Computed values

r2SCAN run on Y2SnC (space group R-3m), (11-20) surface, 7.2 Å film finished: E_vac − EF = 2.2 eV
HSE06+D3(BJ) run on BiSb2Te4 (space group R-3m, no. 166), sheet, 1L finished: calculated band gap = 0.0 eV
PBEsol run on Au7Sb3 (space group P-1, no. 2) finished: a = 3.775 Å, lattice parameter b = 5.674 Å, c lattice constant = 9.855 Å
LDA run on Al3AsSb2 (space group Cmcm, no. 63) (remark: doubtful: it includes the strain energy of another functional's geometry) finished: formation energy from the elements = -0.1 eV atom⁻¹
HSE06 run on AsFe, (001) film, thickness: approx. 9 Å (remark: not the ground state; doubtful) finished: E_vac − EF = 4.8 eV
r2SCAN run on LiO (space group P-6m2) finished: mean atomic volume = 8 Å^3/atom [measured: LiO (P63/mmc): volume 8.37 Å³/atom (diffraction)]
r2SCAN run on Mg5O8Zn3 (space group Pm, no. 6), neutral missing O atom (site 5 of 8), 32-atom host supercell, chemical potentials taken from the elemental phases finished: formation energy = 7.5 eV
PET-MAD-S 1.6 (machine-learned potential) run on Ga3In4Sb7 (space group I-4m2, no. 119), substitutional Zn on the Ga site (site 2 of 2), 1/6 substitution finished: substitution energy E_sub = 0.3 eV